[PET-OMat-S (machine-learned potential)] TiVSi4 [Amm2]: mean atomic volume = 13.7 Å^3/atom
[SevenNet-0 (machine-learned potential)] Zn2Mg6Te7Se [Imm2], (001) in-plane biaxial strain of -1.5%: mean atomic volume = 25.8 Å^3/atom
[DFT (PBEsol)] Nb2B [P-3m1]: mean atomic volume = 14.3 Å^3/atom
[PET-OMat-S (machine-learned potential)] ZnSeO3 [Pbca]: mean atomic volume = 14.3 Å^3/atom [experimental value: volume 13.40 Å³/atom (diffraction)]
[PET-MAD-S 1.6+D3(BJ) (machine-learned potential)] Ga3InAs4 [P3m1]: mean atomic volume = 23.8 Å^3/atom
[DFT (PBEsol)] HgCdTe2 [R3m], uniaxial strain ε = +3% along [0001]: mean atomic volume = 34.6 Å^3/atom
[DFT (PBE)] Si8C7Ge [Pm], uniaxial strain ε = -2.4% along [001]: mean atomic volume = 11.4 Å^3/atom
[DFT (r2SCAN)] TaMo [I41/amd]: mean atomic volume = 16.7 Å^3/atom
[PBE+D3(BJ)] Ga2TeSe [P-6m2], -0.8% uniaxial strain along [1-100]: mean atomic volume = 27.1 Å^3/atom
[PBE+D3(BJ)] 4H-SnS2: mean atomic volume = 22.6 Å^3/atom
[DFT (PBE)] Cd2Hf [P6_3/mmc], (0001) in-plane biaxial strain of +2%: mean atomic volume = 21.7 Å^3/atom
[PET-OMat-S (machine-learned potential)] Ti2Fe4SnC [P4/mmm]: mean atomic volume = 11.9 Å^3/atom
[PBE+D3(BJ)] rock-salt CsCl: mean atomic volume = 42.2 Å^3/atom [experimental value: volume 43.24 Å³/atom (diffraction)]
[DFT (PBEsol)] InBSb2 [R3m], at 1 GPa: mean atomic volume = 25.1 Å^3/atom
[DFT (PBE)] GaAlBi2 [P-4m2]: mean atomic volume = 33.5 Å^3/atom
[DFT (PBE)] SnTiBa2O6 [P4/mmm], uniaxial strain ε = +2.4% along [001]: mean atomic volume = 14.0 Å^3/atom